Calculated properties

DFT (PBEsol) predicts that otavite (CdCO3) [R-3c] has an elastic constant C33 of 101.7 GPa, an elastic constant C44 of 34.92 GPa, a Poisson's ratio (Hill average) of 0.347, a longitudinal speed of sound in a polycrystal of 5.485 km/s, a transverse speed of sound in a polycrystal of 2.652 km/s and an elastic Debye temperature of 393.2 K. Experiment gives Na3Sb (P63/mmc) a density of 2.69 g/cm³ (Na3As type, X-ray density) and a = 5.366 Å. DFT (PBEsol) gives hexagonal Na3Sb [P63/mmc] a density of 2.746 g/cm³, a mean distance to the nearest neighbour of 3.104 Å, a lattice constant a of 5.311 Å, a lattice constant c of 9.444 Å and a mean distance from the Na site to its first shell of neighbours of 3.372 Å. DFT (PBEsol) gives TiNbB [P3m1] a lowest optical phonon at the zone centre (negative if imaginary) of 226.1 cm⁻¹, a resistivity from phonons at 300 K (in the basal plane) of 28.01 μΩ cm, a resistivity from phonons at 300 K (along c) of 75.96 μΩ cm, an electron-phonon coupling constant λ of 0.370 and an electrons' mean free path at 300 K of 3.738 nm. Experiment gives unstrained Re (P63/mmc) a volume of 14.71 Å³/atom (diffraction). DFT (PBEsol) gives hcp Re [P63/mmc] (+1.5% biaxial strain in the (10-10) plane) a volume of 14.8 Å³/atom. MACE-MPA-0 (machine-learned potential) predicts that Ag3Cu3Sn2 [P-6m2] has a bulk modulus of 78 GPa. PBEsol+SOC gives AlBAs2 [P-4m2] (+2% biaxial strain in the (001) plane) a hole mass (harmonic mean over directions) of 0.207 m_e. DFT (PBEsol) gives SrPbSe₂ [P4/mmm] a shear modulus (Hill average) of 26.69 GPa, a Young's modulus (Hill average) of 67.72 GPa, a highest zone-centre vibration of the computed cell of 155.4 cm⁻¹, a Poisson's ratio (Hill average) of 0.269, a longitudinal speed of sound in a polycrystal of 3.617 km/s and a transverse speed of sound in a polycrystal of 2.034 km/s. Experimentally, Ni3S2 (R32) has a = 5.748, c = 7.124 Å (X-ray powder diffraction with internal standard) and a density of 5.82 g/cm³ (heazlewoodite). DFT (PBEsol) gives Ni3S2 [R32] a lattice constant a of 5.638 Å, a lattice constant c of 7.006 Å, a density of 6.204 g/cm³ and a mean distance to the nearest neighbour of 2.218 Å. HSE06 hybrid DFT gives cubic SrF₂ [Fm3̄m] a calculated band gap of 9.10 eV. As measured, SiO2 (P3221) has a bulk modulus of 38 GPa (quartz, 300 K). DFT (PBEsol) predicts that quartz (SiO₂) [P3₂21] has a bulk modulus of 32 GPa. DFT (PBEsol) gives fluorite CaF₂ ((001)-plane biaxial strain: -1.5%) a hole mass (harmonic mean over directions) of 1.841 m_e, an energy relative to the unstrained cell of 4.277 meV/atom and a mean in-plane stress, positive in tension of -2.914 GPa. MACE-MPA-0 (machine-learned potential) gives TaAlN₂ [P3m1] (remark: without LO-TO splitting) a highest zone-center phonon of 659 cm-1. When IrO2 (rutile, P42/mnm) at ambient pressure is measured, the resistivity is 28 μΩ cm (single crystal, in the basal plane, 300 K, resistivity) and the resistivity is 49 μΩ cm (single crystal, along c, 300 K, resistivity). DFT (PBEsol) gives IrO₂ [P4₂/mnm] (at a pressure of 3 GPa) a resistivity from phonons at 300 K (in the basal plane) of 6.728 μΩ cm, a resistivity from phonons at 300 K (along c) of 10.94 μΩ cm, an electron-phonon coupling constant λ of 0.155 and an electrons' mean free path at 300 K of 16.73 nm. r2SCAN meta-GGA gives AlScIn₂N₄ [I4̄m2] a density of 6.518 g/cm³, a mean distance to the nearest neighbour of 2.145 Å, a lattice constant a of 4.520 Å, a lattice constant c of 8.919 Å and a mean distance from the Al site to its 6 nearest neighbours of 2.177 Å. In the lab, unstrained BeTe (F-43m) shows a smallest direct gap of 4.1 eV (298 K). GW (G0W0@PBEsol) gives zinc-blende BeTe (-0.5% [111] uniaxial strain) a calculated smallest direct gap of 4.531 eV. MS2 gives Y₂MgB₆ [R3̄m] a density of states within about 0.4 eV of the Fermi level of 0.287 states/eV per atom.